{"compound": "In7P5As2", "space_group": "Imm2", "system": "Imm2 order with 48% unlike pairs", "method": "SCAN", "remark": "doubtful: it includes the strain energy of another functional's geometry", "formation energy [eV/atom]": -0.33}
{"compound": "MnPtNi2", "space_group": "Pmmm", "method": "DFT-PBE", "formation energy [eV/atom]": -0.12}
{"compound": "AlB2-type tungsten diboride", "space_group": "P6/mmm", "measured": "volume 8.03 Å³/atom (diffraction)", "method": "revTPSS", "atomic volume [A^3/atom]": 8.7}
{"compound": "zinc telluride", "system": "-1% isotropic strain within the (001) plane", "measured": "unstrained ZnTe (F-43m): volume 28.22 Å³/atom (diffraction)", "method": "DFT-PBE", "atomic volume [A^3/atom]": 29.2}
{"compound": "TiHfMg4O8", "space_group": "P222_1", "system": "+2.4% biaxial strain in (001), no Poisson relaxation", "method": "hybrid DFT (HSE06)", "calculated band gap [eV]": 5.26}
{"compound": "AlZr4N3", "space_group": "P6_3/mmc", "method": "MACE-MPA-0 (machine-learned potential)", "lowest optical phonon frequency at Γ (imaginary shown as negative) [cm⁻¹]": 46.09}
{"compound": "ZrHf3O8", "space_group": "Pmm2", "system": "+1.5% isotropic strain within the (010) plane", "method": "DFT-PBEsol", "unit-cell edge length a [angstrom]": 3.625, "unit-cell parameter b [angstrom]": 7.058, "lattice parameter c [angstrom]": 5.246, "crystal density [g/cm³]": 9.335, "average nearest-neighbor distance [angstrom]": 2.057, "minimum first-shell coordination distance d_min of Zr [angstrom]": 2.053}
{"compound": "silver nitrate", "space_group": "R-3c", "measured": "AgNO3 (Pbca): volume 12.97 Å³/atom (diffraction)", "method": "CHGNet 0.3.0 (machine-learned potential)", "atomic volume [A^3/atom]": 14.6}
{"compound": "LaY3Pt4Bi4", "space_group": "Cm", "system": "-1.2% biaxial strain in the (001) plane", "method": "PET-OMAD-S (machine-learned potential)", "atomic volume [A^3/atom]": 24.8}
{"compound": "beta-Sn", "space_group": "I41/amd", "system": "-2.4% uniaxial strain along [110]", "method": "GFN1-xTB (tight binding)", "lowest optical phonon frequency at Γ (imaginary shown as negative) [cm⁻¹]": -55.04}
{"compound": "WCa2TeO8", "space_group": "I-4", "system": "-1% isotropic strain within the (100) plane", "method": "DFT-PBEsol", "elastic strain energy [meV/atom]": 0.835, "avg. in-plane stress (+ = tension) [GPa]": -0.666}
{"compound": "2H-SiC", "space_group": "P63mc", "measured": "SiC (phase not stated): Poisson's ratio 0.19 (298 K), Knoop hardness 2500 kgf/mm² (100 g load, average), longitudinal speed of sound 13.06 km/s (approximate), transverse speed of sound 7700 m/s, or 7.7 km/s (ceramic, hot-pressed)", "method": "DFT (r2SCAN)", "c33 [GPa]": 577.5, "c44 [GPa]": 165.7, "ν (Hill average)": 0.157, "Vickers hardness HV from an empirical formula [GPa]": 30.57, "polycrystalline longitudinal elastic wave velocity vl [km/s]": 12.43, "polycrystalline shear wave velocity [km/s]": 7.925}
{"compound": "hafnium oxide", "space_group": "P4_2/nmc", "system": "+1.5% [001]/[100] shear strain", "measured": "unstrained HfO2 (phase not stated): band gap 5.5 eV (approximate)", "method": "HSE06@PBE", "calculated band gap [eV]": 6.47}
{"compound": "Al2NiLa", "space_group": "Cmmm", "system": "-0.75% isotropic strain within the (001) plane", "method": "DFT-PBEsol", "remark": "doubtful: the k-mesh, or the interpolation on it, may be too coarse", "electronic DOS in a window of about ±0.2 eV centered on the Fermi energy [states/eV per atom]": 0.789}
{"compound": "Ge3Si3C", "space_group": "Cm", "system": "uniaxial [001] strain of -2%", "method": "DFT-PBEsol", "atomic volume [A^3/atom]": 17.9}
{"compound": "Bi2FeScO6", "space_group": "R3", "system": "on the lattice of Bi2FeAlO6", "method": "DFT (r2SCAN)", "largest atomic spin magnetic moment [Bohr magnetons]": 4.100}
{"compound": "Pb5As3H", "space_group": "P63/mcm", "method": "DFT-PBEsol", "remark": "doubtful", "electronic DOS in a window of about ±0.4 eV centered on the Fermi energy [states/eV per atom]": 0.297}
{"compound": "scandium tellurate", "space_group": "R-3", "method": "DFT-PBEsol", "effective mass of electrons [m_e]": 0.82}
{"compound": "AlInYN3", "space_group": "P3m1", "method": "HSEsol", "calculated minimum direct band gap [eV]": 2.931}
{"compound": "Cs2Zn3GeAs4", "space_group": "C222", "system": "on the lattice of Rb2Zn3GeAs4", "method": "DFT-PBE", "electronic DOS in a window of about ±0.2 eV centered on the Fermi energy [states/eV per atom]": 0.120}
{"compound": "Cd4TeSeS2", "space_group": "Cm", "method": "revPBE", "atomic volume [A^3/atom]": 30.4}
{"compound": "Al3Cu2Ag", "space_group": "P2/m", "method": "r²SCAN+D4", "electronic DOS in a window of about ±0.2 eV centered on the Fermi energy [states/eV per atom]": 0.292}
{"compound": "cuprite cuprous oxide", "system": "-1.2% isotropic strain within the (111) plane", "method": "DFT-PBE", "elastic strain energy [meV/atom]": 0.495, "avg. in-plane stress (+ = tension) [GPa]": -0.418}
{"compound": "B6N5P", "space_group": "R32", "system": "at 4 GPa", "method": "GFN1-xTB (tight binding)", "harmonic average of the effective mass of holes over crystal directions [m_e]": 0.678}